Calculations on ferroelectric LiTaO3 [R3c] (-1% uniaxial strain along [1-100]) with r²SCAN0 yield a calculated smallest direct gap of 6.421 eV. In experiments on unstrained LiTaO3 (R3c), the smallest direct gap is 4.9 eV (298 K).
Calculations on NbC (niobium carbide) [Immm] with DFT (r2SCAN) yield a density of 7.742 g/cm³, a mean distance to the nearest neighbour of 2.238 Å, a lattice constant a of 3.164 Å, a lattice constant b of 3.166 Å, a lattice constant c of 4.493 Å and a mean distance from the C site to its 2 nearest neighbours of 2.238 Å. Measurements on NbC (face-centred cubic, Fm-3m) find a density of 7.82 g/cm³.
With DFT (r2SCAN), we obtain for intermetallic Ir₆LiAl₅ [Cmmm] (uniaxial strain ε = +1% along [001]) a lattice constant a of 4.193 Å, a lattice constant b of 12.57 Å, a lattice constant c of 6.027 Å, a density of 13.54 g/cm³, a mean distance to the nearest neighbour of 2.563 Å and a shortest distance from Li to its first shell of neighbours of 2.587 Å.
Calculations on Ti3TaCo4Si4 [Pmm2] (on the lattice of Ti3TaCo4Al4) with DFT (r2SCAN) yield a density of states within about 0.4 eV of the Fermi level of 0.660 states/eV per atom, a spin polarisation near the Fermi level of -19.31 % and a largest spin moment on one atom of 1.647 μB.
With vdW-DF, we obtain for intermetallic Rh₂Pt₃ [R3̄m] a density of states within about 0.2 eV of the Fermi level of 1.699 states/eV per atom.
With hybrid DFT (HSE06), we obtain for Cd₃MnS₃Se [P4/mmm] (remark: not the ground state; doubtful: it includes the strain energy of another functional's geometry) a formation energy of -0.7 eV per atom.
Calculations on TiPdGe (titanium palladium germanide) [Pnma] with DFT-PBEsol yield a formation energy of -0.8 eV per atom.
Calculations on chalcopyrite CuInS₂ with DFT (r2SCAN) yield an onset of strong absorption (10 per μm) of 1.960 eV, a reflectance at 589 nm of 29.23 %, a refractive index at 589 nm of 3.176, an extinction coefficient at 589 nm of 0.715, a refractive index at 193 nm of 2.301 and an extinction coefficient at 193 nm of 1.778. When it is measured, the refractive index is 2.6 (chalcopyrite).
With DFT (LDA), we obtain for FePtAuCu [I-4m2] a formation energy of 0.0 eV per atom.
With PET-MAD-S 1.6 (machine-learned potential), we obtain for MgCd₂ZnS₄ (magnesium cadmium zinc sulfide) [P4̄2m] (in the MgCd₂ZnSe₄ lattice) an elastic constant C44 of 29.09 GPa, a Poisson's ratio (Hill average) of 0.223, a longitudinal speed of sound in a polycrystal of 4.218 km/s, a transverse speed of sound in a polycrystal of 2.517 km/s and an elastic Debye temperature of 278.1 K.
With TPSS, we obtain for TiPdSi (titanium palladium silicide) [P6̄2m] (remark: doubtful: it includes the strain energy of another functional's geometry) an energy relative to the Pnma structure of 36.11 meV/atom.
With DFT (r2SCAN), we obtain for Ba2Pb4TiO8 [I4/mmm] a density of 7.696 g/cm³, a mean distance to the nearest neighbour of 2.325 Å, a lattice constant a of 7.276 Å, a lattice constant c of 10.43 Å and a mean distance from the Pb site to its 6 nearest neighbours of 2.622 Å.
With DFT-PBEsol, we obtain for InAl4PSb4 [I-4] (at 1 GPa) a volume of 28 Å³ per atom.
Calculations on Y₂Ni₄AlGe₃ (yttrium nickel aluminum germanide) [P4̄m2] (+3% axial strain along [100] at fixed cross-section) with HISS yield a density of states within about 0.2 eV of the Fermi level of 0.422 states/eV per atom.
With PET-MAD-S 1.6 (machine-learned potential), we obtain for BaSrPb₂Zn₂N₄ [Amm2] a volume of 20 Å³ per atom.
With PET-OMAD-S (machine-learned potential), we obtain for ordered W₀.₇₅Mo₀.₂₅N [Fmm2] a transverse speed of sound in a polycrystal of 2.809 km/s and an elastic Debye temperature of 435.9 K.
With DFT (r2SCAN), we obtain for AuTaS₃ (gold tantalum sulfide) [Cmcm] a volume of 19 Å³ per atom.
Calculations on intermetallic La₄Ru₄AlGa [C2] (biaxial ε∥ = +1.2%, (100) plane) with hybrid DFT (HSE06) yield a density of states within about 0.2 eV of the Fermi level of 0.290 states/eV per atom, an energy relative to the unstrained cell of 1.915 meV/atom and a mean in-plane stress, positive in tension of 1.215 GPa.
With DFT-PBEsol, we obtain for B1 RbF (+2% axial strain along [001] at fixed cross-section) an electron effective mass of 0.47 electron masses.
Calculations on intermetallic RhCo₃ [P6̄m2] with DFT-PBEsol yield a volume of 12 Å³ per atom.
With rVV10, we obtain for In₃S₄ (indium sulfide) [C2/m] a formation energy of -0.6 eV per atom.
Calculations on intermetallic Mo₂CrMn₃ [R3̄m] with TM yield a density of states within about 0.2 eV of the Fermi level of 1.409 states/eV per atom.
With PET-OMAD-S (machine-learned potential), we obtain for B2 RuAl [Pm3̄m] a shear modulus (Hill average) of 98.93 GPa, a Young's modulus (Hill average) of 255.6 GPa, an elastic constant C11 of 299.7 GPa, an elastic constant C12 of 157.2 GPa, an elastic constant C44 of 123.2 GPa and a Poisson's ratio (Hill average) of 0.292. Experiment gives it a shear modulus of 106 GPa (polycrystal, experimental column of Table 8), a Young's modulus of 267 GPa (B2) and a Poisson's ratio of 0.28 (polycrystal, experimental column of Table 8).
Calculations on intermetallic U₂Ir₂Sn [P4/mbm] with DFT (r2SCAN) yield a magnetic moment of 0.7 μB per atom.
Calculations on La₃Y₂LuO₉ (lanthanum yttrium lutetium oxide) [P3m1] (biaxial ε∥ = -2.25%, (101̄0) plane) with DFT (r2SCAN) (remark: doubtful: the result may have an error that comes from the set-up or the analysis) yield a longest distance from Y to its first shell of neighbours of 2.696 Å.
Calculations on Ag2CdTiSSe3 [Amm2] with hybrid DFT (HSE06) yield a calculated smallest direct gap of 1.326 eV.
With DFT-PBEsol, we obtain for LaNiO₆Cl [P312] (remark: not the ground state; doubtful) a hole mass (harmonic mean over directions) of 4.359 m_e.
With hybrid DFT (HSE06), we obtain for intermetallic TiFe₃Al₂ [P4/mmm] (remark: doubtful: it includes the strain energy of another functional's geometry) a formation energy of 0.0 eV per atom.
Calculations on intermetallic Al₄W₅ [P3̄m1] with DFT-PBEsol (remark: without LO-TO splitting) yield a highest zone-center phonon of 346 cm⁻¹.
Calculations on intermetallic ScPd₂Ga₇ [I4/mmm] with SevenNet-0 (machine-learned potential) yield a volume of 18 Å³ per atom.
Calculations on Nb7Ru [Im-3m] (+4.5% uniaxial strain along [001], other dimensions held) with HISS yield a density of states within about 0.2 eV of the Fermi level of 0.948 states/eV per atom, an energy relative to the unstrained cell of 30.16 meV/atom and a uniaxial stress, positive in tension of 12.69 GPa.
With hybrid DFT (HSE06), we obtain for W3In [P4/mmm] (remark: doubtful) a mean Fermi velocity of 4.876 10⁵ m/s.